DFT results

Experimentally, HfN (Fm-3m) has a volume of 11.53 Å³/atom (diffraction). We ran DFT (LDA) on HfN (P63/mmc) and found that its volume is 11.1 Å³/atom.
Experiment gives Ti (P63/mmc) a plasma energy of 2.52 eV (Drude fit by eye to infrared optical constants). When alpha-Ti (P63/mmc) is calculated with DFT (LDA), the density of states within about 0.2 eV of the Fermi level is 1.083 states/eV per atom, the mean Fermi velocity is 2.699 10⁵ m/s, the Drude plasma energy (mean over directions) is 4.064 eV, the Drude plasma energy (in the basal plane) is 4.026 eV, the Drude plasma energy (along c) is 4.140 eV and the resistivity times mean free path, ρλ (mean over directions) is 10.88 10⁻¹⁶ Ω m².
We ran PBE0@PBE on HfOS (P213) (+1.5% biaxial strain in the (001) plane, other dimensions held) and found that its theoretical smallest direct gap is 5.579 eV.
We ran DFT-r2SCAN on Ga3Ti (No. 221) and found that its density is 6.923 g/cm³, its mean distance to the nearest neighbour is 2.793 Å, its lattice constant a is 3.951 Å and its mean distance from the Ti site to its 12 nearest neighbours is 2.793 Å.
When CNNb3 (No. 160) is calculated with DFT-PBEsol, the energy of formation is -0.84 eV/atom.
We ran HSE06@PBE on K4ZnP2 (C2221) (+4.5% biaxial strain in the (001) plane, other dimensions held) and found that its theoretical smallest direct gap is 1.518 eV.
When CoCu (No. 166) is calculated with DFT-PBEsol, the density is 9.352 g/cm³, the mean distance to the nearest neighbour is 2.461 Å, the lattice constant a is 2.461 Å, the lattice constant c is 12.44 Å and the shortest distance from Cu to another atom is 2.461 Å.
When 1T-TaS2 (P-3m1) (+1% uniaxial strain along [1-100]) is calculated with DFT (LDA), the lowest optical phonon at the zone centre (negative if imaginary) is 227.0 cm⁻¹.
As measured, Al (Fm-3m) has a volume of 16.41 Å³/atom (diffraction). When dhcp Al is calculated with DFT-r2SCAN, the volume is 15.9 Å³/atom.
When Ca3WO6 (R-3) (at 16 GPa) is calculated with DFT-PBEsol, the change in volume is -10.20 %.
We ran RPBE on FeRu (No. 221) ((001) biaxial strain, ε = +2%) and found that its density of states within about 0.4 eV of the Fermi level is 0.951 states/eV per atom and its largest spin moment on one atom is 2.586 μB.
We ran DFT-PBE on HfZrC2 (P4/nmm) (remark: doubtful: it includes the strain energy of another functional's geometry) and found that its energy of formation is -0.96 eV/atom.
We ran PBE+U on Mn2S3O8 (C2/c) and found that its lattice constant a is 13.56 Å, its lattice constant b is 5.450 Å, its lattice constant c is 12.04 Å and its β of the conventional cell is 102.9 °.
When FeMnTe2 (No. 164) is calculated with DFT-PBEsol (remark: doubtful), the density of states within about 0.2 eV of the Fermi level is 0.575 states/eV per atom and the spin polarisation near the Fermi level is 7.90 %.
When GeSi7Sn2 (No. 8) ((010) biaxial strain, ε = -2%) is calculated with GLLB-SC, the hole mass (harmonic mean over directions) is 0.208 m_e.
When Al2AsSb (No. 160) is calculated with TPSS (remark: doubtful: it includes the strain energy of another functional's geometry), the energy of formation is -0.27 eV/atom.